Computed values

## ordered Mg0.5Zn0.5O (space group P3m1)
DFT-PBEsol results
remark: without LO-TO splitting
highest Γ-point phonon frequency: 536 cm⁻¹

## diamond cubic silicon
CHGNet 0.3.0 (machine-learned potential) results
remark: without LO-TO splitting
highest Γ-point phonon frequency: 382 cm⁻¹
expt.: highest zone-centre phonon 520 cm⁻¹ (diamond cubic, single crystal, micro-Raman)

## HfZrSn2Se8, two-dimensional structure, uniaxial strain of +2.4% in the sheet plane, transverse to the shortest primitive vector, no Poisson relaxation
MACE-MPA-0 (machine-learned potential) results
remark: without LO-TO splitting
highest Γ-point phonon frequency: 196 cm⁻¹

## O3-NaRhO2 (space group R-3m)
DFT-PBEsol results
remark: without LO-TO splitting
highest Γ-point phonon frequency: 516 cm⁻¹

## Cs2SnBr4Cl2 (space group I4/mmm)
AM05 results
remark: without LO-TO splitting
highest Γ-point phonon frequency: 277 cm⁻¹

## ordered Ge0.25Si0.75 (space group R3m)
GFN1-xTB (tight binding) results
remark: without LO-TO splitting
highest Γ-point phonon frequency: 443 cm⁻¹
expt.: Ge0.25Si0.75 (diamond-type random alloy, Fd-3m): highest zone-centre phonon 502 cm⁻¹ (film, 300 K, Raman scattering)

## Sn5Si2C3 (space group Cm)
PET-MAD-S 1.6 (machine-learned potential) results
remark: doubtful: it relaxed to a cell whose proportions differ from the given one's by over 8%; without LO-TO splitting
highest Γ-point phonon frequency: 1133 cm⁻¹

## LaYS3 (space group P3m1)
MACE-MPA-0+D3(BJ) (machine-learned potential) results
remark: without LO-TO splitting
highest Γ-point phonon frequency: 286 cm⁻¹

## rhombohedral scandium fluoride (space group R-3c)
DFT-PBEsol results
remark: without LO-TO splitting
highest Γ-point phonon frequency: 637 cm⁻¹
expt.: ScF3 (Pm-3m): highest zone-centre phonon 520 cm⁻¹ (powder, infrared absorption band)

## niobium phosphide (NbP) (space group I41md)
DFT-PBE results
remark: without LO-TO splitting
highest Γ-point phonon frequency: 385 cm⁻¹
expt.: highest zone-centre phonon 391 cm⁻¹ (single crystal, Raman at room temperature)

## cubic perovskite lead titanate, at a pressure of 12 GPa
DFT-PBE results
remark: without LO-TO splitting
highest Γ-point phonon frequency: 526 cm⁻¹
expt.: PbTiO3 (tetragonal, P4mm) at ambient pressure: highest zone-centre phonon 794 cm⁻¹ (single crystal, A1(LO3) mode, Raman)

## 1T-tin diselenide
revPBE+D3(BJ) results
remark: without LO-TO splitting
highest Γ-point phonon frequency: 246 cm⁻¹

## Hf2GeSiO8 (space group Cmm2)
DFT-PBEsol results
remark: without LO-TO splitting
highest Γ-point phonon frequency: 843 cm⁻¹

## CuZr (space group Pm-3m), +3% biaxial strain in (111), no Poisson relaxation
DFT (LDA) results
remark: without LO-TO splitting
highest Γ-point phonon frequency: 155 cm⁻¹

## In3P2As (space group Cc)
PET-OMat-S+D3(BJ) (machine-learned potential) results
remark: without LO-TO splitting
highest Γ-point phonon frequency: 326 cm⁻¹

## YScN2 (space group P4/mmm)
DFT-PBEsol results
remark: without LO-TO splitting
highest Γ-point phonon frequency: 526 cm⁻¹

## Cs2HgSe (space group Fm-3m)
PET-OMAD-S+D3(BJ) (machine-learned potential) results
remark: without LO-TO splitting
highest Γ-point phonon frequency: 95 cm⁻¹

## rutile tin dioxide, +1.6% biaxial strain in (001), no Poisson relaxation
DFT-PBEsol results
remark: without LO-TO splitting
highest Γ-point phonon frequency: 695 cm⁻¹
expt.: unstrained SnO2 (rutile, P42/mnm): highest zone-centre phonon 782 cm⁻¹ (single crystal, B2g, Raman active)

## ordered GeS0.5Se0.5 (space group C2/m)
MACE-MPA-0 (machine-learned potential) results
remark: without LO-TO splitting
highest Γ-point phonon frequency: 200 cm⁻¹

## InBPAs (space group R3m)
MACE-MPA-0 (machine-learned potential) results
remark: without LO-TO splitting
highest Γ-point phonon frequency: 532 cm⁻¹

## Pt3Al3BC (space group Amm2)
PET-OMat-S (machine-learned potential) results
remark: without LO-TO splitting
highest Γ-point phonon frequency: 594 cm⁻¹

## Cd4HgSe5 (space group I-4m2)
PBEsol+D3(BJ) results
remark: without LO-TO splitting
highest Γ-point phonon frequency: 211 cm⁻¹

## rocksalt lanthanum monotelluride (space group Fm-3m)
DFT-PBEsol results
remark: without LO-TO splitting
highest Γ-point phonon frequency: 157 cm⁻¹

## KLaHf2O6 (space group P4/mmm)
DFT-PBEsol results
remark: without LO-TO splitting
highest Γ-point phonon frequency: 785 cm⁻¹